Simulation summary

Ga₂SeS (P6̄m2, No. 187), -0.8% [112̄0] uniaxial strain; HSE06@PBE; calculated lowest direct bandgap 1.845 eV
YN (P63/mmc); HSE06; calculated lowest direct bandgap 1.995 eV [measured: YN (Fm-3m): smallest direct gap 1.45 eV (powder, optical absorption edge)]
WMoSi4 (P2), -2.4% biaxial strain in the (001) plane; HSE06; calculated lowest direct bandgap 0.991 eV
NaMgSb (P4/nmm, No. 129), -2.4% (001) biaxial strain; PBE0@PBE; calculated lowest direct bandgap 2.369 eV
Ga5P3As2 (I-4m2); B3LYP; calculated lowest direct bandgap 1.926 eV [measured: GaP0.6As0.4 (alloy, F-43m): smallest direct gap 2.16 eV (polycrystal, 1e+17 carriers per cm³, 300 K, electroreflectance)]
TlAlSe₂ (I4/mcm, No. 140); mBJ; calculated lowest direct bandgap 1.025 eV
In5AlP6 (Cm), -1.5% uniaxial strain along [001]; HSE06@PBE; calculated lowest direct bandgap 1.625 eV
Mo₄SSe₇ (Pm, No. 6); HSE06@PBE; calculated lowest direct bandgap 1.475 eV